{"compound": "hexagonal TeZn", "space_group": "P63mc, no. 186", "method": "r²SCAN+rVV10", "average linear thermal expansion coefficient at 300 K [ppm/K]": 8.2, "mean α_L (300–1000 K) [ppm/K]": 8.6, "mean linear CTE at 300 K (full QHA) [ppm/K]": 8.6, "Grüneisen parameter γ at 300 K": 0.89, "rate of pressure rise with temperature at constant volume at 300 K [MPa/K]": 1.3, "zero-point volume expansion [% of volume]": 0.36, "experimental value": "TeZn (F-43m): linear thermal expansion coefficient = 8.33 10⁻⁶/K (300 K, handbook value); TeZn (zincblende, F-43m): Grüneisen parameter = 0.07 (low-temperature limit, from thermal expansion)"}